* BaCuInF₇ (C2/c): DFT-r2SCAN average volume per atom 14.2 A^3/atom
* Li₂BaW₂O₈ (P3̄): DFT-r2SCAN average volume per atom 17.4 A^3/atom
* SrCa₂H₄Te (P4mm): DFT-r2SCAN average volume per atom 18.0 A^3/atom
* Cs2ZnCo2S4 (P42/nnm): DFT-r2SCAN average volume per atom 24.8 A^3/atom
* La₅Fe₃O₁₂ (P1): DFT-PBE average volume per atom 14.1 A^3/atom
* BiCu₂BS₄ (Ama2): DFT-PBE average volume per atom 18.0 A^3/atom
* Ca2HgAs2 (I4/mmm): DFT-r2SCAN average volume per atom 29.5 A^3/atom
* Rb₂NaReO₅ (I4mm): DFT-r2SCAN average volume per atom 17.5 A^3/atom
* Ti₂O(PO₄)₂ (I4/mmm): DFT-r2SCAN average volume per atom 18.3 A^3/atom; vs experiment: Ti2O(PO4)2 (P-1): volume 14.88 Å³/atom (diffraction)
* Al2Te3 (Cc): DFT-HSE06 average volume per atom 32.6 A^3/atom
* NaRhAs (Cmcm): DFT-r2SCAN average volume per atom 18.8 A^3/atom
* NiIn₂Sn (P4/nmm), spin polarization neglected: DFT-r2SCAN average volume per atom 21.8 A^3/atom